Calculated properties

| crystal | symmetry | case | functional | volume [A^3/atom] | experiment |
|---|---|---|---|---|---|
| double perovskite Ba2GdSbO6 | - | - | r2SCAN meta-GGA | 15.3 | - |
| DyCuPb | #186 | - | PET-OMat-S (machine-learned potential) | 22.6 | - |
| monoclinic NiCo2Se4 | C2/m | - | GGA-PBEsol | 15.6 | - |
| Na2ZnSiSe4 | #82 | under 2 GPa pressure | PET-MAD-S 1.6 (machine-learned potential) | 23.8 | - |
| Mg4BC | #164 | ordering with P-3m1 symmetry, 0% of pairs unlike | TM | 14.7 | - |
| HfZrTi2Ni4Si4 | #8 | - | r2SCAN meta-GGA | 14.6 | - |
| RuCo6Ag3 | P3m1 | +3.6% uniaxial strain along [1-100] | GGA-PBEsol | 12.9 | - |
| ZrPd5Ga | #123 | uniaxial [001] strain of -1% | r²SCAN+SOC | 16.1 | - |
| Al4SiC4 | P63mc | - | PET-OMAD-S+D3(BJ) (machine-learned potential) | 11.0 | volume 11.20 Å³/atom (298 K, diffraction) |
| In4BAs3Sb2 | #160 | +1% equibiaxial strain in (11-20) | BEEF-vdW | 29.7 | - |
| SrCaO2 | #166 | +2% equibiaxial strain in (0001) | HSE06 hybrid DFT | 16.0 | - |
| Al3As2Sb | #71 | - | r²SCAN+SOC | 20.0 | - |
| WMg6 | #225 | - | MS-PBEl | 22.1 | - |
| NbHfSTe3 | #156 | - | rVV10 | 27.3 | - |
| WMoP2Sb2 | #8 | +2.4% equibiaxial strain in (001) | r2SCAN meta-GGA | 18.5 | - |
| La3LuCo4Sn2 | #38 | - | GGA-PBEsol | 20.2 | - |